Calculated properties

AlBN₂ [P3m1, #156] | HSE06@PBE | computed bandgap energy 5.5 eV
NiPdSi(010) surface [Amm2, #38], d_slab = 22.5 Å | DFT-PBEsol | computed bandgap energy 0.0 eV
SnTiO₄(100) surface [I4̄m2, #119], d_slab = 5.7 Å | HSE03 | computed bandgap energy 3.6 eV
TiPtSi2 [Pmn21], (010) surface, 11.2 Å film | RPBE+SOC | computed bandgap energy 0.0 eV
TaLaO₄(110) surface [C2/m, #12], d_slab = 7.7 Å | revPBE | computed bandgap energy 4.3 eV
Bi₂Sb₂S₃Te₂Se [Cm, #8] | DFT (LDA) | computed bandgap energy 0.2 eV
ordered Na₀.₂₅Li₀.₇₅I [Pm3̄m, #221] | DFT-PBEsol | computed bandgap energy 4.0 eV
FeCoO2 [P4/mmm] | revPBE (remark: not the ground state) | computed bandgap energy 0.0 eV
AlIn₃P₃Sb [Pmm2, #25] | DFT-HSE06 | computed bandgap energy 1.0 eV
2H-CuAlO2 [P63/mmc], (11-20) surface, 7.1 Å film | DFT-HSE06 | computed bandgap energy 3.0 eV
cubic SnBaO₃ | r2SCAN0 | computed bandgap energy 3.6 eV [expt.: band gap 3.1 eV (perovskite)]
Ga₅InN₆(101̄0) surface [P31m, #157], d_slab = 4.9 Å | HSE06@PBE | computed bandgap energy 2.3 eV
Al₂InYSc₂N₆ [P1, #1] | DFT-HSE06 | computed bandgap energy 3.5 eV
2H-WTe₂, two-dimensional structure, 3 monolayers | vdW-DF-cx | computed bandgap energy 0.9 eV [expt.: WTe2 (1T'): band gap 0.06 eV (monolayer, film, epitaxial, approximate, spin-orbit gap, STS and ARPES)]
AlNbO4 [Pbcn], (010) surface, 16.9 Å film | DFT-PBEsol | computed bandgap energy 2.7 eV
NiPdCoMn(110) surface [Pmm2, #25], d_slab = 4.2 Å | DFT-r2SCAN | computed bandgap energy 0.0 eV
Zn₂Cd₂S₃Te(112̄0) surface [P3m1, #156], d_slab = 10.1 Å | PBE0+D3(BJ) | computed bandgap energy 2.7 eV
NbTaMgO₆ [P4̄2₁m, #113] | HSE06@PBE | computed bandgap energy 4.4 eV
CsGeBr₂Cl(010) surface [Cm, #8], d_slab = 8.0 Å | HSE06@PBE | computed bandgap energy 4.0 eV
ordered Zr₀.₅Hf₀.₅Se₂(100) surface [I4̄m2, #119], d_slab = 5.3 Å | DFT-HSE06 | computed bandgap energy 1.6 eV
FeGe2 [I4/mcm], (101) surface, 5.6 Å film | DFT-PBEsol (remark: not the ground state) | computed bandgap energy 0.0 eV [expt.: bulk FeGe2 (I4/mcm): band gap 0 eV (metallic, no gap)]
BiNaS₂ [R3̄m, #166] | LAK | computed bandgap energy 2.2 eV [expt.: BiNaS2 (alloy, Fm-3m): band gap 1.4 eV (nanostructure, optical absorption)]
BiSbTe3 [P21/m], sheet, 1 layer | PBE+D3(BJ) | computed bandgap energy 0.9 eV
chalcopyrite MgSiP₂(110) surface, d_slab = 12.2 Å | HSE06@PBE | computed bandgap energy 1.9 eV [expt.: bulk MgSiP2 (chalcopyrite, I-42d): band gap 2.03 eV (298 K, pseudodirect, E perpendicular to c, photoconductivity)]
PdFe₇ [Im3̄m, #229] | DFT-PBE | computed bandgap energy 0.0 eV
alpha-PbF2 [Pnma], (010) surface, 5.8 Å film | PBE0@PBE | computed bandgap energy 6.4 eV [expt.: bulk PbF2 (cubic, Fm-3m): band gap 5.0 eV]
Ir₂MoRuSi₈ [P2/m, #10] | DFT-PBEsol | computed bandgap energy 0.0 eV
In₃ScTe₄(100) surface [I4̄2m, #121], d_slab = 4.1 Å | DFT-PBEsol | computed bandgap energy 0.7 eV
NbYO₄(001) surface [P2/c, #13], d_slab = 10.5 Å | rVV10 | computed bandgap energy 3.6 eV [expt.: bulk NbYO4 (C2/c): band gap 4.1 eV (powder, absorption edge and luminescence excitation)]
ordered Ta₁.₅Nb₀.₅O₅ [Cm, #8] | DFT-r2SCAN | computed bandgap energy 2.4 eV
VLuS₆ [Pm, #6], two-dimensional structure, number of layers: 1 | vdW-DF-C09 | computed bandgap energy 0.0 eV
rock-salt ZnO(110) surface, d_slab = 7.5 Å | DFT-PBE | computed bandgap energy 0.0 eV [expt.: bulk ZnO (phase not stated): band gap 3.44 eV (direct, extrapolated to 0 K)]